According to PBEsol0, the (0001) surface of hexagonal La2O3 (space group P-3m1) (18.6 Å film) has an ionization energy of 6.89 eV.

According to r²SCAN+rVV10, a sheet of NiClI (space group R3m) (2 layers) (remark: doubtful) has an ionization energy of 4.52 eV.

At the PBEsol level, an orthorhombic Cu$_2$GeSe$_3$(100) slab (4.0 Å film) shows an ionization energy of 4.76 eV.

At the PBE0@PBE level, the (11$\bar{2}$0) facet of InAl$_2$P$_3$ (indium aluminum phosphide) (space group P3m1, No. 156) (8.0 Å film) shows an ionization energy of 6.37 eV.

At the HSE06@PBE level, the (110) facet of NaC (sodium carbide) (space group I4$_1$/acd, No. 142) (11.9 Å film) shows an ionization energy of 5.87 eV.

At the SCAN level, a Zn$_3$Hg$_2$S$_4$Se(010) slab (space group Imm2, No. 44) (7.9 Å film) shows an ionization energy of 5.50 eV.

Measurements on GaSe (P-6m2) find an ionisation energy of 5.4 eV (ultraviolet photoemission in ultrahigh vacuum). At the rev-vdW-DF2 level, a two-dimensional (2D) nanosheet of epsilon-GaSe (1 layer) shows an ionization energy of 6.01 eV.

At the HSE06@PBE level, the (010) surface of GeSiO4 (space group Pc) (15.3 Å film) shows an ionization energy of 8.02 eV.